r2SCAN gives Zr2FeCoIr4B2 (P4/mbm) a largest local moment of 3.25 μ_B, a saturation magnetic polarisation Js of 0.36 T, an unsigned degree of spin polarisation at EF of 52 % and a magnetic energy difference ΔE = E_other − EFM (lowest-energy other order) of 37 meV per magnetic atom. PBE+U predicts that CrAsO4 (chromic arsenate) (P2_1/c, #14) has a largest local moment of 2.41 μ_B, a saturation magnetic polarisation Js of 0.00 T and a magnetic energy difference ΔE = E_other − EFM (lowest-energy other order) of -11 meV per magnetic atom. r²SCAN+U+rVV10 gives Rh2O3(II)-type diiron trioxide a largest local moment of 3.90 μ_B, a saturation magnetic polarisation Js of 0.00 T and a magnetic energy difference ΔE = E_other − EFM (lowest-energy other order) of -220 meV per magnetic atom. Measurements on Fe2O3 (α, R-3c) find an ordered moment of 4.9 μB (for Fe, 4.2 K). Measurements on Fe2O3 (γ (spinel), Fd-3m) find a saturation magnetisation of 0.52 T. r2SCAN gives Ba2LaFeS5 (Fmmm, #69) a largest local moment of 3.52 μ_B, a saturation magnetic polarisation Js of 0.00 T and a magnetic energy difference ΔE = E_other − EFM (lowest-energy other order) of -21 meV per magnetic atom. HSE06 gives Ag5Cl7 (P-1) a largest local moment of 0.37 μ_B and a saturation magnetic polarisation Js of 0.08 T. r2SCAN predicts that CrSeI (I4_1md, #109) has a largest local moment of 3.01 μ_B, a saturation magnetic polarisation Js of 0.44 T and a magnetic energy difference ΔE = E_other − EFM (lowest-energy other order) of 48 meV per magnetic atom. r2SCAN predicts that Ca3Mn2As2F4 (I4/mmm, #139) has a largest local moment of 3.79 μ_B, a saturation magnetic polarisation Js of 0.00 T and a magnetic energy difference ΔE = E_other − EFM (lowest-energy other order) of -534 meV per magnetic atom. r2SCAN gives KCu3Co4O12 (Im-3) a largest local moment of 0.30 μ_B, a saturation magnetic polarisation Js of 0.13 T, an unsigned degree of spin polarisation at EF of 100 % and a magnetic energy difference ΔE = E_other − EFM (lowest-energy other order) of 36 meV per magnetic atom. r²SCAN+U predicts that CuNiO2 (C2/m) has a largest local moment of 1.63 μ_B and a magnetic energy difference ΔE = E_other − EFM (lowest-energy other order) of -69.7 meV per magnetic atom. r2SCAN predicts that NaCoO2 (sodium cobalt oxide) (Pna2_1, #33) has a largest local moment of 2.58 μ_B, a saturation magnetic polarisation Js of 0.00 T and a magnetic energy difference ΔE = E_other − EFM (lowest-energy other order) of -213 meV per magnetic atom. PBE gives BaEr2NiO5 (Immm, #71) (remark: 4f moments left out) a largest local moment of 1.38 μ_B, a saturation magnetic polarisation Js of 0.00 T and a magnetic energy difference ΔE = E_other − EFM (lowest-energy other order) of -146 meV per magnetic atom. Measurements on it find an ordered moment of 7.9 μB (for Er, 4 K, neutron powder diffraction). r2SCAN predicts that ThFe2Ni3 (P6/mmm) has a largest local moment of 2.85 μ_B, a saturation magnetic polarisation Js of 0.88 T, an unsigned degree of spin polarisation at EF of 51 % and a magnetic energy difference ΔE = E_other − EFM (lowest-energy other order) of 47 meV per magnetic atom.